Calculated properties

an estimate of Ce³⁺'s light (r2SCAN+U ΔSCF and a learned potential's force constants) predicts that CdBa<sub>2</sub>Br<sub>6</sub> [#14] has an estimated ΔE<sub>Stokes</sub>(Ce³⁺) of 0.17 eV and a predicted full width at half maximum of each of the two Ce³⁺ emission sub-bands at 300 K of 158 meV.
an estimate of Ce³⁺'s light (r2SCAN+U ΔSCF and a learned potential's force constants) gives CdGdRbSe<sub>3</sub> [#63] an estimated ΔE<sub>Stokes</sub>(Ce³⁺) of 0.11 eV and a predicted full width at half maximum of each of the two Ce³⁺ emission sub-bands at 300 K of 128 meV.
an estimate of Ce³⁺'s light (PBEsol ΔSCF and a learned potential's force constants) gives calcium scandate (CaSc<sub>2</sub>O<sub>4</sub>) [#62] an estimated ΔE<sub>Stokes</sub>(Ce³⁺) of 0.41 eV and a predicted full width at half maximum of each of the two Ce³⁺ emission sub-bands at 300 K of 261 meV.
an estimate of Ce³⁺'s light (r2SCAN+U ΔSCF and a learned potential's force constants) gives Ga<sub>4</sub>Y<sub>2</sub>Ba<sub>6</sub>O<sub>15</sub> [#13] an estimated ΔE<sub>Stokes</sub>(Ce³⁺) of 0.39 eV and a predicted full width at half maximum of each of the two Ce³⁺ emission sub-bands at 300 K of 256 meV.
an estimate of Ce³⁺'s light (r2SCAN+U ΔSCF and a learned potential's force constants) predicts that barium magnesium disilicate (Ba<sub>2</sub>MgSi<sub>2</sub>O<sub>7</sub>) [#15] has an estimated ΔE<sub>Stokes</sub>(Ce³⁺) of 0.23 eV and a predicted full width at half maximum of each of the two Ce³⁺ emission sub-bands at 300 K of 203 meV.
an estimate of Ce³⁺'s light (r2SCAN+U ΔSCF and a learned potential's force constants) predicts that Gd2O3 [Ia-3] has an estimated ΔE<sub>Stokes</sub>(Ce³⁺) of 0.52 eV and a predicted full width at half maximum of each of the two Ce³⁺ emission sub-bands at 300 K of 311 meV.
an estimate of Ce³⁺'s light (r2SCAN+U ΔSCF and a learned potential's force constants) gives ZnBa<sub>3</sub>O<sub>4</sub> [#62] an estimated ΔE<sub>Stokes</sub>(Ce³⁺) of 0.39 eV and a predicted full width at half maximum of each of the two Ce³⁺ emission sub-bands at 300 K of 255 meV.
an estimate of Ce³⁺'s light (r2SCAN+U ΔSCF and a learned potential's force constants) predicts that strontium gallium tantalate (Sr<sub>2</sub>GaTaO<sub>6</sub>) [#87] has an estimated ΔE<sub>Stokes</sub>(Ce³⁺) of 0.32 eV and a predicted full width at half maximum of each of the two Ce³⁺ emission sub-bands at 300 K of 232 meV.
an estimate of Ce³⁺'s light (r2SCAN+U ΔSCF and a learned potential's force constants) gives Ca2SiS4 [Pnma] an estimated ΔE<sub>Stokes</sub>(Ce³⁺) of 0.30 eV and a predicted full width at half maximum of each of the two Ce³⁺ emission sub-bands at 300 K of 216 meV.
an estimate of Ce³⁺'s light (r2SCAN+U ΔSCF and a learned potential's force constants) predicts that Ca<sub>2</sub>Mg(PO<sub>4</sub>)<sub>2</sub>·2H<sub>2</sub>O [#2] has an estimated ΔE<sub>Stokes</sub>(Ce³⁺) of 0.27 eV and a predicted full width at half maximum of each of the two Ce³⁺ emission sub-bands at 300 K of 212 meV.
an estimate of Ce³⁺'s light (r2SCAN+U ΔSCF and a learned potential's force constants) gives Ba<sub>2</sub>Cd<sub>2</sub>P<sub>2</sub>O<sub>11</sub>Se [#14] an estimated ΔE<sub>Stokes</sub>(Ce³⁺) of 0.49 eV and a predicted full width at half maximum of each of the two Ce³⁺ emission sub-bands at 300 K of 276 meV.
an estimate of Ce³⁺'s light (r2SCAN+U ΔSCF and a learned potential's force constants) gives CLYC (CLYC) an estimated ΔE<sub>Stokes</sub>(Ce³⁺) of 0.11 eV and a predicted full width at half maximum of each of the two Ce³⁺ emission sub-bands at 300 K of 134 meV.
an estimate of Ce³⁺'s light (PBEsol ΔSCF and a learned potential's force constants) predicts that HfSrBa3O6 [R-3c] has an estimated ΔE<sub>Stokes</sub>(Ce³⁺) of 0.26 eV and a predicted full width at half maximum of each of the two Ce³⁺ emission sub-bands at 300 K of 210 meV.
an estimate of Ce³⁺'s light (r2SCAN+U ΔSCF and a learned potential's force constants) gives ThBaCl<sub>6</sub> [#174] an estimated ΔE<sub>Stokes</sub>(Ce³⁺) of 0.19 eV and a predicted full width at half maximum of each of the two Ce³⁺ emission sub-bands at 300 K of 169 meV.
an estimate of Ce³⁺'s light (r2SCAN+U ΔSCF and a learned potential's force constants) gives lutetium pyrosilicate (Lu<sub>2</sub>Si<sub>2</sub>O<sub>7</sub>) [#96] an estimated ΔE<sub>Stokes</sub>(Ce³⁺) of 0.49 eV and a predicted full width at half maximum of each of the two Ce³⁺ emission sub-bands at 300 K of 285 meV.
an estimate of Ce³⁺'s light (r2SCAN+U ΔSCF and a learned potential's force constants) gives Ba<sub>3</sub>Pb<sub>2</sub>B<sub>3</sub>O<sub>9</sub>Br [#20] an estimated ΔE<sub>Stokes</sub>(Ce³⁺) of 0.45 eV and a predicted full width at half maximum of each of the two Ce³⁺ emission sub-bands at 300 K of 265 meV.
an estimate of Ce³⁺'s light (r2SCAN+U ΔSCF and a learned potential's force constants) predicts that La<sub>2</sub>Sr<sub>2</sub>O<sub>5</sub> [#9] has an estimated ΔE<sub>Stokes</sub>(Ce³⁺) of 0.39 eV and a predicted full width at half maximum of each of the two Ce³⁺ emission sub-bands at 300 K of 256 meV.
an estimate of Ce³⁺'s light (r2SCAN+U ΔSCF and a learned potential's force constants) gives monocalcium aluminate (CaAl<sub>2</sub>O<sub>4</sub>) [#91] an estimated ΔE<sub>Stokes</sub>(Ce³⁺) of 0.37 eV and a predicted full width at half maximum of each of the two Ce³⁺ emission sub-bands at 300 K of 258 meV.
an estimate of Ce³⁺'s light (r2SCAN+U ΔSCF and a learned potential's force constants) gives LiSrMgGaS4 [I-4] an estimated ΔE<sub>Stokes</sub>(Ce³⁺) of 0.13 eV and a predicted full width at half maximum of each of the two Ce³⁺ emission sub-bands at 300 K of 139 meV.
an estimate of Ce³⁺'s light (PBEsol ΔSCF and a learned potential's force constants) predicts that Ca2ZrO4 [Pbca] has an estimated ΔE<sub>Stokes</sub>(Ce³⁺) of 0.42 eV and a predicted full width at half maximum of each of the two Ce³⁺ emission sub-bands at 300 K of 267 meV.
an estimate of Ce³⁺'s light (PBEsol ΔSCF and a learned potential's force constants) gives ZrLu<sub>2</sub>O<sub>5</sub> [#63] an estimated ΔE<sub>Stokes</sub>(Ce³⁺) of 0.23 eV and a predicted full width at half maximum of each of the two Ce³⁺ emission sub-bands at 300 K of 211 meV.
an estimate of Ce³⁺'s light (PBEsol ΔSCF and a learned potential's force constants) predicts that KGdC<sub>2</sub>O<sub>6</sub> [#15] has an estimated ΔE<sub>Stokes</sub>(Ce³⁺) of 0.29 eV and a predicted full width at half maximum of each of the two Ce³⁺ emission sub-bands at 300 K of 230 meV.
an estimate of Ce³⁺'s light (r2SCAN+U ΔSCF and a learned potential's force constants) predicts that LiSr4Si4N8F [P4nc] has an estimated ΔE<sub>Stokes</sub>(Ce³⁺) of 0.61 eV and a predicted full width at half maximum of each of the two Ce³⁺ emission sub-bands at 300 K of 314 meV.
an estimate of Ce³⁺'s light (PBEsol ΔSCF and a learned potential's force constants) gives gadolinium oxycarbonate (Gd<sub>2</sub>O<sub>2</sub>(CO<sub>3</sub>)) [#63] an estimated ΔE<sub>Stokes</sub>(Ce³⁺) of 0.19 eV and a predicted full width at half maximum of each of the two Ce³⁺ emission sub-bands at 300 K of 186 meV.